Formula & Symmetry & measured & Method & Cell volume per atom [Å³/atom] \\
\hline
TbPaSe$_4$ & No. 12 & - & r2SCAN+rVV10 & 30.2 \\
Pd$_4$PtBi$_2$ & No. 12 & - & r2SCAN & 18.2 \\
C15H22O3 & P1 & volume 8.65 Å³/atom (123 K, diffraction) & r2SCAN+rVV10 & 8.2 \\
InSn5Se6 & C2/m & - & r2SCAN+rVV10 & 26.5 \\
Ba9SrCa2 & P4/mmm & - & r2SCAN & 62.2 \\
Mg$_2$TiO$_2$(BO$_3$) & No. 55 & - & r2SCAN+U & 9.8 \\
Sc$_3$NiB$_7$ & No. 63 & - & r2SCAN & 9.8 \\
Pd9Cu2Ag & P4/mmm & - & r2SCAN & 14.6 \\
SrCaCu$_2$P$_2$ & No. 164 & - & r2SCAN & 19.5 \\
GdCr$_2$Al$_{20}$ & No. 227 & volume 16.43 Å³/atom (293 K, diffraction) & r2SCAN & 16.1 \\
La$_3$MnGa$_3$ & No. 12 & - & r2SCAN & 25.9 \\
CsRbNpO$_4$ & No. 107 & - & r2SCAN+U & 19.7 \\
Ba$_2$LaYS$_4$ & No. 10 & - & r2SCAN+rVV10 & 27.0 \\
WMoNiRu & No. 47 & - & r2SCAN & 13.8 \\
La$_5$Co$_2$Ag$_2$ & No. 64 & - & r2SCAN & 26.6 \\
Tl$_3$Pb$_2$CeTe$_6$ & No. 12 & - & r2SCAN+rVV10 & 34.7 \\
Ba$_3$PaZr$_2$O$_9$ & No. 164 & - & r2SCAN & 15.9 \\
CaAlPO & No. 26 & - & r2SCAN & 19.0 \\
La$_2$RhAu$_3$Sn$_4$ & No. 115 & - & r2SCAN & 23.9 \\
Cu$_2$Cr$_3$TaS$_8$ & No. 6 & - & r2SCAN & 17.9 \\
C$_{18}$H$_{10}$F$_8$N$_2$O$_2$ & No. 15 & - & r2SCAN+rVV10 & 10.2 \\
SrCaSn$_2$As$_2$ & No. 99 & - & r2SCAN+rVV10 & 28.3 \\
SnP$_4$O$_{12}$ & No. 15 & - & r2SCAN & 12.8 \\
BaCe(AsO$_4$)$_2$ & No. 147 & - & r2SCAN & 16.9 \\